DFT results

Crystal & Symmetry & System & Functional & Remark & Result & experimental value \\
\hline
ordered Mg0.375Hg0.625S0.875Se0.125 & P3m1 & - & MACE-MPA-0 (machine-learned potential) & - & ΔEf -0.61 eV atom⁻¹ & - \\
cobalt aluminide & P-6m2 & - & PBEsol & - & cell volume per atom 12.0 Å3/atom & - \\
ScRuCd2 & Fm-3m & - & PBEsol & - & D(E) averaged from about 0.2 eV below to about 0.2 eV above EF 1.123 states/eV per atom; mean Fermi speed 3.166 10⁵ m/s & - \\
ordered Zr0.5Ti0.5Si & Pmc21 & - & SCAN & - & D(E) averaged from about 0.2 eV below to about 0.2 eV above EF 0.263 states/eV per atom & - \\
LiHNb2O6 & R3 & at p = 6 GPa & GW (G0W0 from PBE) & - & calculated energy band gap 4.21 eV & - \\
In2Ga3AlSb6 & Cm & - & SevenNet-l3i5 (machine-learned potential) & - & lowest zone-center optical phonon frequency (negative if imaginary) 30.51 cm-1 & - \\
Ti2SiGe3 & C222 & +2% biaxial strain in the (001) plane & PBEsol & - & calculated energy band gap 0.00 eV & - \\
W2TiMoSe8 & Pmm2 & - & PBE+D3(BJ) & - & cell volume per atom 20.0 Å3/atom & - \\
sulvanite-type copper tantalum selenide & - & ε = +2.4% along [111], all other strain components zero & r2SCAN+D3(BJ) & - & calculated energy band gap 1.76 eV & unstrained Cu3TaSe4 (P-43m): band gap 2.35 eV \\
LuPrSn6 & P4/mmm & +1.6% biaxial strain parallel to (001), zero out-of-plane strain & PBE & - & mean nearest-neighbor separation 3.338 Å; d_min(Sn–first shell) 3.317 Å; maximum distance from Sn to its first-shell neighbors 3.407 Å & - \\
B20 manganese monosilicide & P213 & - & PBEsol & - & D(E) averaged from about 0.2 eV below to about 0.2 eV above EF 0.686 states/eV per atom; spin polarisation of the electronic states near the Fermi level -36.63 %; maximum site-projected spin moment 0.946 Bohr magnetons & ordered moment 0.4 μB (B20, for Mn, approximate, low-temperature helical phase) \\
ordered GaAs0.75Sb0.25 & Cm & (001) in-plane biaxial strain of +0.5% & GFN1-xTB (tight binding) & - & total energy per atom referenced to zero strain 0.381 meV atom⁻¹; average of the two in-plane principal stresses (tension taken as positive) 0.449 GPa & - \\
In2SeS & - & sheet & PBE & - & lattice parameter along the a axis 3.988 Å; mean nearest-neighbor separation 2.611 Å; z_max − z_min of the atomic positions 5.274 Å; d_min(S–first shell) 2.567 Å; maximum distance from S to its first-shell neighbors 2.567 Å & - \\
ordered Ge0.5Si0.5C & P-6m2 & - & PBE0@PBE & - & calculated lowest direct bandgap 2.965 eV & - \\
silver pyrovanadate & P-3m1 & - & HSE06 & - & calculated energy band gap 2.07 eV & - \\
Li2BiNbSe6 & P4/m & at 2 GPa & PBEsol & - & lattice parameter along the a axis 6.861 Å; unit-cell edge length c 5.206 Å; density 5.350 g/cc; mean nearest-neighbor separation 2.623 Å; d_min(Nb–first shell) 2.522 Å; maximum distance from Nb to its first-shell neighbors 2.603 Å & - \\
ordered Hf0.25Ti0.75O2 & Cmmm & - & PBEsol & - & lattice parameter along the a axis 6.551 Å; lattice constant b 6.592 Å; unit-cell edge length c 6.026 Å; density 5.744 g/cc; mean nearest-neighbor separation 1.959 Å & - \\
Zr3MoC4 & C2/m & - & PBEsol & - & lattice parameter along the a axis 10.74 Å; lattice constant b 3.233 Å; unit-cell edge length c 5.595 Å; density 7.253 g/cc; mean nearest-neighbor separation 2.250 Å; β angle of the conventional unit cell 100.1 deg & - \\
ordered Cd0.4Hg0.6Se0.6Te0.4 & R3m & - & MACE-MPA-0 (machine-learned potential) & - & c44 11.24 GPa; Poisson's ratio νH in the Hill approximation 0.340; longitudinal acoustic velocity (polycrystalline average) 2.889 km s⁻¹; S-wave velocity of the polycrystalline material 1.421 km s⁻¹; Debye temperature (elastic) 147.7 K & - \\
TaMn2 & P63/mmc & -2% biaxial strain in the (10-10) plane & PBEsol & - & unit-cell edge length c 7.638 Å; density 12.94 g/cc; mean nearest-neighbor separation 2.437 Å; d_min(Ta–first shell) 2.716 Å; maximum distance from Ta to its first-shell neighbors 2.943 Å; ε⊥ (normal to the (10-10) plane) 2.233 % & unstrained TaMn2 (C14, P63/mmc): a = 4.87, c = 7.96 Å \\
ordered Ta0.4Nb0.6N & P-6m2 & - & LDA & doubtful: it includes the strain energy of another functional's geometry & ΔEf -1.79 eV atom⁻¹ & - \\
Li2IrReO6 & R3 & +2% biaxial strain in the (0001) plane & PBEsol & doubtful: the gap is so narrow that the bands may be crossed or inverted & calculated lowest direct bandgap 0.448 eV & - \\
sodium & I4/mmm & - & WC & - & c13 7.70 GPa; c33 12.65 GPa; c44 6.69 GPa; Poisson's ratio νH in the Hill approximation 0.308 & Na (bcc, Im-3m): Poisson's ratio 0.34 (298 K) \\
Ni7Si4 & P-6m2 & - & MACE-MPA-0 (machine-learned potential) & - & ΔEf -0.47 eV atom⁻¹ & - \\
ordered Ga0.5Al0.5Sb0.25As0.75 & Fmm2 & - & PW91 & - & calculated energy band gap 0.62 eV & - \\
NbW3 & Cmmm & - & PBEsol & - & D(E) averaged from about 0.2 eV below to about 0.2 eV above EF 0.398 states/eV per atom; mean Fermi speed 7.469 10⁵ m/s & - \\
B2NP & R3m & - & PBE0 & - & calculated lowest direct bandgap 3.013 eV & - \\
ordered AlTa0.5Nb0.5N2O & P1 & (001) in-plane biaxial strain of +2% & LDA & - & electron effective mass 2.62 m_e & - \\
Sr2PtPd3As4 & Cm & (001) in-plane biaxial strain of +1.2% & PBE & - & cell volume per atom 21.0 Å3/atom & - \\
ordered Si0.5Ge0.25Sn0.25 & P3m1 & (0001) in-plane biaxial strain of -1.5% & PBE & - & lattice parameter along the a axis 4.051 Å; unit-cell edge length c 6.832 Å; density 4.232 g/cc; mean nearest-neighbor separation 2.468 Å; d_min(Ge–first shell) 2.433 Å; maximum distance from Ge to its first-shell neighbors 2.465 Å & - \\
PbMgSeTe & P3m1 & at 3 GPa & WC & - & hole effective mass mh* harmonically averaged over directions 0.402 m_e & - \\
PtNiSi & F-43m & - & PBE & - & lowest zone-center optical phonon frequency (negative if imaginary) 173.3 cm-1 & - \\